First-principles data

- Li2In2SiSe6 [#9]: r²SCAN+rVV10 unit-cell parameter a 12.670 Å, b lattice parameter 7.368 Å, unit cell dimension c 12.614 Å, β 109.92 ° [experiment: a = 12.621, b = 7.379, c = 12.58 Å (single crystal, 296 K, single-crystal diffraction, on the paper's own axes)]
- Nb5Ga3 [#140]: r²SCAN+D4 unit-cell parameter a 10.298 Å, unit cell dimension c 5.042 Å [experiment: a = 10.32, c = 5.06 Å (W5Si3 type)]
- MgAl2O4 spinel: optB86b-vdW unit-cell parameter a 8.129 Å [experiment: a = 8.083 Å (face-centred cubic)]
- EuB6 [#221]: optB88-vdW unit-cell parameter a 4.151 Å [experiment: a = 4.178 Å (CaB6 type, varies with boron content)]
- C15 YFe2 [#227]: r²SCANh unit-cell parameter a 7.479 Å [experiment: a = 7.357 Å (Laves phase, X-ray powder diffraction)]
- Cs2SnI6 [#225]: r2SCAN unit-cell parameter a 11.845 Å [experiment: a = 11.628 Å (293 K, diffraction)]
- NaV2O5 [#59]: revPBE unit-cell parameter a 3.620 Å, b lattice parameter 11.454 Å, unit cell dimension c 5.311 Å [experiment: a = 11.316, b = 3.611, c = 4.797 Å (alpha' high-temperature orthorhombic, 300 K, X-ray diffraction, on the paper's own axes)]
- 7M-Ca2Ta2O7: r²SCAN0 unit-cell parameter a 12.664 Å, b lattice parameter 7.347 Å, unit cell dimension c 42.335 Å, β 95.72 °
- LiBaB9O15 [#167]: r2SCAN unit-cell parameter a 11.041 Å, unit cell dimension c 17.060 Å [experiment: a = 10.964, c = 17.033 Å (293 K, diffraction)]
- La4Cu6MnS10 [#2]: BEEF-vdW unit-cell parameter a 6.677 Å, b lattice parameter 7.365 Å, unit cell dimension c 8.900 Å, interaxial angle alpha 83.49 °, β 74.47 °, γ 89.74 °
- double perovskite Ba2NiWO6: revPBE+D3 unit-cell parameter a 8.082 Å [experiment: a = 8.066 Å (experimental value quoted from Iwakura et al.)]
- rhombohedral TiF3: r²SCAN-L unit-cell parameter a 5.315 Å, unit cell dimension c 13.831 Å [experiment: a = 5.434, c = 13.642 Å (diffraction)]
- alpha-PbAlO(BO3): PBEsol unit-cell parameter a 6.960 Å, b lattice parameter 5.757 Å, unit cell dimension c 8.069 Å [experiment: a = 6.921, b = 5.713, c = 8.021 Å (diffraction, on the paper's own axes)]
- bcc Fe [Im-3m]: HSEsol unit-cell parameter a 2.876 Å [experiment: a = 2.86 Å (α, bcc, 293 K)]
- alpha-Bi: HSE06+D3 unit-cell parameter a 4.457 Å, unit cell dimension c 11.524 Å [experiment: a = 4.546, c = 11.862 Å (trigonal)]
- low-temperature GeS2 [#43]: revTPSS (remark: it relaxed far from the starting structure) unit-cell parameter a 10.888 Å, b lattice parameter 22.764 Å, unit cell dimension c 8.384 Å [experiment: a = 11.66, b = 22.34, c = 6.86 Å (diffraction, on the paper's own axes)]
- GaBr3 [P21/c]: LAK unit-cell parameter a 8.912 Å, b lattice parameter 5.614 Å, unit cell dimension c 11.032 Å, β 107.73 °
- orthorhombic FeTe2: PBE+D3 unit-cell parameter a 5.187 Å, b lattice parameter 6.185 Å, unit cell dimension c 3.845 Å [experiment: a = 5.29, b = 6.27, c = 3.86 Å (on the paper's own axes)]
- Pt5Se4 [#14]: B3LYP unit-cell parameter a 6.720 Å, b lattice parameter 4.717 Å, unit cell dimension c 11.428 Å, β 102.04 ° [experiment: a = 6.577, b = 4.61, c = 11.122 Å (X-ray diffraction, on the paper's own axes)]
- Ba4Ag3Ge20 [Pm-3n]: HSEsol unit-cell parameter a 10.769 Å [experiment: a = 10.847 Å (clathrate type I, 298 K)]
- CsCl-type ScAl: BEEF-vdW unit-cell parameter a 3.370 Å [experiment: a = 3.45 Å (CsCl type, 298 K)]
- BaSO4 [#62]: PBE+D3 unit-cell parameter a 8.896 Å, b lattice parameter 5.483 Å, unit cell dimension c 7.185 Å [experiment: a = 8.881 Å (synchrotron powder XRD, on the paper's own axes)]
- Si2ON2 [#36]: vdW-DF2 unit-cell parameter a 8.992 Å, b lattice parameter 5.564 Å, unit cell dimension c 4.930 Å [experiment: a = 8.871, b = 5.491, c = 4.85 Å (diffraction, on the paper's own axes)]
- LiBa4Ga5Se12 [#114]: HSE06 unit-cell parameter a 13.756 Å, unit cell dimension c 6.534 Å [experiment: a = 13.591, c = 6.515 Å (93 K, diffraction)]
- Ca12Al14O33 [#82]: PBE unit-cell parameter a 12.109 Å, unit cell dimension c 12.005 Å
- B2 ScRh: r2SCAN unit-cell parameter a 3.211 Å [experiment: a = 3.206 Å (CsCl type)]
- SrBi2O6 [#162]: MS2 unit-cell parameter a 5.567 Å, unit cell dimension c 5.383 Å [experiment: a = 5.541, c = 5.34 Å (diffraction)]
- Sr2Co2O5 [Ima2]: MS2 unit-cell parameter a 16.027 Å, b lattice parameter 5.439 Å, unit cell dimension c 5.362 Å [experiment: a = 5.47, b = 5.574, c = 15.745 Å (brownmillerite, on the paper's own axes)]
- AlB2-type VB2: vdW-DF3-opt2 unit-cell parameter a 2.986 Å, unit cell dimension c 3.014 Å [experiment: a = 3, c = 3.06 Å (C32)]
- Rb2TeI6 [#225]: PBEsol unit-cell parameter a 11.513 Å
- Cs2ZnGe3Te8 [#19]: HSEsol unit-cell parameter a 8.179 Å, b lattice parameter 13.127 Å, unit cell dimension c 18.700 Å [experiment: a = 8.134, b = 13.114, c = 18.826 Å (293 K, diffraction, on the paper's own axes)]
- bixbyite In2O3 [#206]: r2SCAN unit-cell parameter a 10.159 Å [experiment: a = 10.117 Å (bixbyite)]